Crystal & Space group & Case & Method & Remark & Result & lab value \\
\hline
bismuth telluroiodide & P3m1 & - & HSE06@PBE & - & calculated smallest valence-to-conduction band gap at the same k-point 1.693 eV & BiTeI (P-3m1): band gap = 0.38 eV \\
Ba1 O6 Sr1 Ti1 V1 & Pmmm & - & PBE & doubtful: the smearing may have much effect on the result & net magnetic moment μ 0.10 μB per atom & - \\
WMoSe4 & C2/m & sheet, 1 layer & r2SCAN+D3(BJ) & - & ⟨d$_{NN}$⟩ 2.528 Å; out-of-plane distance between the outermost atoms 3.326 Å; lattice constant a 3.304 Å; unit cell dimension b 5.725 Å & - \\
In2 N3 Y1 & Immm & - & PBE & - & lattice constant a 3.376 Å; unit cell dimension b 4.848 Å; unit-cell edge length c 9.935 Å; theoretical density 7.364 g/cc; ⟨d$_{NN}$⟩ 2.346 Å; separation of the closest pair of atoms 2.327 Å & - \\
Hg1 K1 O2 Rb1 & Cmcm & - & MACE-MPA-0 (machine-learned potential) & - & average volume per atom 24.3 Å3/atom & - \\
B3 H3 K1 & Fm$\bar{3}$m & Sr$_{K}$ center, 1 in 8 & PBEsol & - & lattice constant a 8.598 Å; average bond length at the dopant site (24 nearest neighbors) 3.031 Å; ΔV$_{atom}$/V$_{atom}$ -3.583 % & - \\
Ge2 Si1 Sn1 & R3m & - & PBE & - & mean density of states in a window of roughly ±0.4 eV centred on E$_{F}$ 0.087 states/eV per atom; energy relative to the composition-weighted average of SnSi$_{3}$ and SnGe$_{3}$ in their R3m forms 9.530 meV atom⁻¹ & - \\
Al3 As1 P2 & P3m1 & neutral V$_{As}$ center, 24-atom cell, from the pure elements & PBEsol & doubtful: it includes the strain energy of another functional's geometry & formation energy E$_{f}$ 3.52 eV & - \\
Hf1 N3 Ti2 & I4/mmm & (110) facet, 6.5 Å film & PBE & - & mean density of states in a window of roughly ±0.2 eV centred on E$_{F}$ 0.371 states/eV per atom & - \\
ZnHfO3 & C2/m & - & PBE & - & average nearest-neighbor distance around Hf (CN = 6) 2.117 Å & - \\
S3 Se1 W2 & P$\bar{3}$m1 & Nb$_{W}$ center (next to 3 S and 3 Se), 8.33% Nb & LDA & doubtful & total spin moment per cell 0.238 Bohr magnetons; largest local spin magnetic moment μ$_{spin}$ 0.046 Bohr magnetons & - \\
silver sulfide & Cmcm & - & PBEsol & - & average volume per atom 19.3 Å3/atom & Ag2S (P21/c): volume = 18.93 Å³/atom (diffraction) \\
Co1 Fe2 Ni1 & P4/mmm & (110) facet, 8.2 Å film & PBE & - & work function φ 4.71 eV & - \\
β-gallium oxide & C2/m & (100) facet, 6.1 Å film & rSCAN & - & calculated bandgap energy 2.59 eV & bulk Ga2O3 (β, C2/m): optical gap = 4.7 eV (single crystal, (100) face, UV transmission) \\
CaLa2S4 & I-42d & Y substituting for Ca, 1 in 4 & SCAN & - & calculated largest energy gap near the Fermi level 2.473 eV; calculated energy of the lowest unoccupied state relative to the highest occupied state 0.000 eV & undoped CaLa2S4 (Th3P4 type, I-43d): band gap = 2.7 eV (powder) \\
HfSTe & P3m1 & - & PBE+D3(BJ) & - & lattice constant a 3.742 Å; unit-cell edge length c 18.69 Å; theoretical density 7.436 g/cc; ⟨d$_{NN}$⟩ 2.650 Å; mean interlayer spacing ⟨d⟩ 6.229 Å & - \\
Ge1 O4 Sn1 & P2$_{1}$/c & (001) facet, 10.2 Å film & HSE06 & - & VBM depth below vacuum 8.57 eV & - \\
Hf4TiN5 & R-3m & neutral N vacancy (site 2 of 3), 30-atom cell & revPBE & - & mean density of states in a window of roughly ±0.4 eV centred on E$_{F}$ 0.356 states/eV per atom & - \\
C1 N2 Ta2 W1 & Amm2 & (010) facet, 13.8 Å film & PBEsol & - & work function φ 4.49 eV & - \\
rutile titanium dioxide & P4$_{2}$/mnm & - & vdW-DF2 & - & hole conductivity effective mass (directional harmonic mean) 2.637 m_0 & TiO2 (anatase, I41/amd): hole mass = 0.8 m_e (298 K) \\
B31 rhodium germanide & - & - & MACE-MPA-0 (machine-learned potential) & - & ΔE$_{f}$ -0.57 eV/atom & formation enthalpy = -110 kJ/mol (by direct synthesis calorimetry) \\
Mn1 Sb2 Se4 & C2/m & - & LDA & - & calculated energy of the lowest unoccupied state relative to the highest occupied state 0.090 eV & - \\
Ag2 Ba1 S4 Sn1 & I222 & (010) facet, 3.6 Å film & HSEsol & - & calculated smallest valence-to-conduction band gap at the same k-point 3.075 eV & - \\
Ge1 Li1 & I4$_{1}$/amd & (001) facet, 11.4 Å film & PBEsol & - & ⟨d$_{NN}$⟩ 2.686 Å; slab thickness between the outermost nuclei 9.970 Å; separation of the closest pair of atoms 2.624 Å & - \\
Bi1 Nb2 S4 Sb1 & P$\bar{3}$m1 & Cl$_{S}$ center (site 2 of 2), 1 in 16 & PBE & doubtful & mean density of states in a window of roughly ±0.4 eV centred on E$_{F}$ 0.276 states/eV per atom & - \\
Cl1 Mg2 P1 & R3m & S$_{Cl}$ center, under +1.2% of biaxial strain in the (0001) plane (on the ordered crystal's own axes), 1 in 7 & PET-OMat-S (machine-learned potential) & - & substitution energy E$_{sub}$ 0.49 eV & - \\
Sn3PtSe8 & C2/m & - & rev-vdW-DF2 & - & average volume per atom 25.2 Å3/atom & - \\
Y3SbP2 & Immm & - & PBEsol & - & mean density of states in a window of roughly ±0.4 eV centred on E$_{F}$ 0.172 states/eV per atom; directionally averaged bare plasma frequency 2.631 eV; directionally averaged resistivity–mean free path product 49.07 10⁻¹⁶ Ω m²; energy relative to the composition-weighted average of YSb and YP in their Fm$\bar{3}$m forms 54.20 meV atom⁻¹ & - \\
mercury & P6$_{3}$/mmc & - & r2SCAN+D3(BJ)-ATM & - & average volume per atom 26.1 Å3/atom & Hg (P21/c): volume = 45.13 Å³/atom (diffraction) \\
C1 N1 V1 Zr1 & P3m1 & - & PBEsol & - & average volume per atom 10.6 Å3/atom & - \\
hexagonal Li3P & P63/mmc & - & HSE06 & - & calculated bandgap energy 1.34 eV & - \\
Ti2SiGe & Pmmm & - & PBE & - & mean density of states in a window of roughly ±0.4 eV centred on E$_{F}$ 0.661 states/eV per atom & - \\